formula & space group & case & theory & remark & theoretical electronic band gap [eV] & measured \\
\hline
IrGa2 & P-62m & (10-10) surface, 18.4 Å film & HISS & - & 0.00 & - \\
ordered Hg$_{0.2}$Zn$_{0.8}$Se$_{0.4}$Te$_{0.6}$ & R3m & - & hybrid DFT (HSE06) & - & 0.63 & - \\
SrIrCoB2 & I-4m2 & (100) surface, 3.7 Å film & BEEF-vdW & - & 0.00 & - \\
(11$\bar{2}$0)-oriented Ir$_2$CoPt surface & R3m & film thickness 5.4 Å & HISS & - & 0.00 & - \\
Ba2InGaO5 & Cm & - & DFT (LDA) & - & 1.84 & - \\
Li$_2$WO$_4$(IV) & - & (001) surface plane, film thickness 12.5 Å & DFT (LDA) & - & 3.83 & bulk Li2WO4 (R-3): optical gap = 4.1 eV (direct-transition Tauc fit, Kubelka-Munk Tauc plot) \\
FePd2Cu & P4/mmm & - & PBEsol+DMFT & - & 0.00 & - \\
(110)-oriented B2 FeSi surface & - & film thickness 17.4 Å & DFT (LDA) & - & 0.00 & bulk FeSi (cubic, P213): band gap = 0.06 eV (single crystal, electrical resistivity) \\
Ba$_2$TiS$_3$Se & Immm & - & DFT (r2SCAN) & doubtful: the gap is so narrow that the bands may be crossed or inverted & 0.02 & - \\
Pb$_2$CdO$_2$Cl$_2$ & C2/m & - & hybrid DFT (HSE06) & - & 3.35 & - \\
(110)-oriented RuPtNi$_2$ surface & P4/mmm & film thickness 11.2 Å & WC & - & 0.00 & - \\
(100)-oriented BaAu$_2$InSn surface & I$\bar{4}$m2 & film thickness 4.6 Å & DFT (LDA) & - & 0.00 & - \\
BaSr$_2$Ga$_2$Si$_2$ & Immm & - & DFT (PBEsol) & - & 0.00 & - \\
HfSnS$_3$Se & Imm2 & - & DFT (LDA) & doubtful: the gap is so narrow that the bands may be crossed or inverted & 0.06 & - \\
NbRuP & Pnma & (010) surface, 5.6 Å film & hybrid DFT (HSE06) & - & 0.00 & - \\
Ta$_5$MoCo$_4$ & P4/mmm & - & BEEF-vdW & - & 0.00 & - \\
Ca$_2$NH & Fd$\bar{3}$m & - & WC & - & 1.60 & - \\
Hg$_4$PoTe$_3$ & Pm$\bar{3}$m & - & DFT (PBEsol) & - & 0.00 & - \\
(100)-oriented Na$_5$InO$_4$ surface & Pmmn & film thickness 11.0 Å & hybrid DFT (HSE06) & - & 2.74 & - \\
Ti2Nb5Mo & I4/mmm & - & r²SCAN+D3(BJ)-ATM & - & 0.00 & - \\
K2MnCl6 & Fm-3m & - & DFT (r2SCAN) & - & 1.22 & - \\
(100)-oriented ZrTi$_4$Ir surface & C2/m & film thickness 8.1 Å & DFT (PBEsol) & - & 0.00 & - \\
(11$\bar{2}$0)-oriented CsCaSbBr$_6$ surface & P312 & film thickness 14.7 Å & DFT (r2SCAN) & - & 3.25 & - \\
CaBiO$_3$ & R$\bar{3}$ & - & HSE12 & - & 1.75 & - \\